Task: estimate the r²SCAN+rVV10 result for oP10-FeB$_4$.
Answer: atomic volume 7.1 Å^3/atom
Experiment gives it a volume of 7.28 Å³/atom (diffraction).

Q: What does r²SCAN+rVV10 give for GaSb$_2$Te [P4/mmm]?
A: The net spin moment is 0.00 μB/atom.

Q: What does r2SCAN meta-GGA give for Ti$_4$GaAlN$_2$ [P-6m2]?
A: The net spin moment is 0.00 μB/atom.

Q: What does r2SCAN meta-GGA give for Al$_3$SeS$_3$ (100) [I-43m] (remark: on (100), O next to Al, H to S)?
A: The r2SCAN dissociative adsorption energy of H$_2$O (adjacent fragments) is 0.09 eV.

Q: What does r2SCAN meta-GGA give for AgMgF$_3$ [Pnma]?
A: The net spin moment is 0.00 μB/atom.

Task: estimate the r²SCAN+rVV10 result for YAlS$_3$ (010) [Ama2].
Answer: surface energy γ 0.09 J/m2

Task: estimate the r2SCAN meta-GGA result for ScFeCo$_2$ (01-12) [R-3m].
Answer: surface energy γ 2.28 J/m2

Q: What does r²SCAN+rVV10 give for the (301) surface of Tm2S3 [Pnma]?
A: The surface energy γ is 0.99 J/m2.